crystal & symmetry & case & functional & remark & theoretical band gap [eV] & measured \\
\hline
Sr2CaWO6 & P21/c & on the r2SCAN structure & HSE06 with spin-orbit coupling & - & 4.6 & band gap 3.51 eV (double perovskite, powder, optical gap quoted from earlier work) \\
orthorhombic perovskite samarium scandate & - & at the r2SCAN geometry & r2SCAN0 & 4f levels left out & 7.4 & SmScO3 (Pnma): optical gap 5.55 eV (from extrapolating the direct absorption edge, at an unstated temperature, by spectroscopic ellipsometry, on a film) \\
Li2MoO3(TeO3) & P21/c, No. 14 & at the r2SCAN geometry & PBE0 & - & 5.0 & - \\
MgO & Fm-3m & on the r2SCAN structure & r2SCAN0 & - & 7.9 & band gap 7.8 eV (rock-salt, approximate) \\
tetragonal magnesium hydride & - & - & HSE & - & 4.8 & - \\
Zn3P2S8 & P-4n2, No. 118 & at the r2SCAN geometry & r2SCAN with spin-orbit coupling & - & 2.7 & band gap 3.12 eV (optical) \\
Ba2V4Te3O18 & C2/c, No. 15 & at the r2SCAN geometry & PBE0 & - & 4.9 & - \\
cotunnite-type SrH2 & Pnma & - & HSE & - & 4.2 & - \\
Cs2Ba3(P2O7)2 & P212121, No. 19 & - & MS2 & - & 5.3 & - \\
NaCl-type barium telluride & - & - & HSE & - & 2.3 & - \\
claudetite (diarsenic trioxide) & - & geometry from r2SCAN plus rVV10 nonlocal correlation & HLE17 & - & 4.6 & band gap 4.0 eV (monoclinic) \\
ThOSe (thorium oxyselenide) & P4/nmm, No. 129 & - & AM05 & - & 0.6 & band gap 1.65 eV (single crystal, single-crystal optical absorption) \\
CaSiN2 & Pbca & on the r2SCAN structure & G0W0 from HSE06 & - & 5.5 & optical gap 4.16 eV (orthorhombic, approximate value, diffuse reflection spectrum) \\
CoSb3 & Im-3 & - & HSE & - & 0.7 & band gap 0.04 eV (skutterudite, p-type, low-temperature quantum oscillations, Shubnikov-de Haas) \\
CsCl-type ammonium chloride & P-43m, No. 215 & - & r2SCAN0 & - & 7.6 & - \\
α-quartz-type gallium orthoarsenate & - & - & PBE0 & - & 6.2 & - \\
Pb7O4(BO3)Br3 & C2/c, No. 15 & at the r2SCAN geometry & PBE0 & - & 3.5 & - \\
defect chalcopyrite zinc thiogallate & I-4, No. 82 & - & revPBE+D3 & - & 2.5 & - \\
YPtSb (yttrium platinum antimonide) & F-43m, No. 216 & - & HSE06, corrected for spin-orbit coupling & - & 0.7 & band gap 0.16 eV (high-temperature resistivity) \\
KAg2SbS3 & P-1, No. 2 & at the r2SCAN geometry & B3LYP & - & 3.0 & - \\
B6P (boron subphosphide) & R-3m, No. 166 & at the r2SCAN geometry & PBE0 & - & 3.9 & band gap 3.3 eV (300 K, indirect) \\
Bi2MnTe4 (manganese bismuth telluride) & R-3m, No. 166 & - & BLYP & it relaxed far from the starting structure & 0.6 & band gap 0.17 eV (single crystal, 30 K, infrared interband onset) \\
TlTaS3 & Pnma, No. 62 & at the r2SCAN geometry & mBJ & - & 0.8 & optical gap 0.78 eV (at an unstated temperature) \\
monoclinic bismuth iron molybdate & - & - & r2SCAN+rVV10, corrected for spin-orbit coupling & - & 2.1 & - \\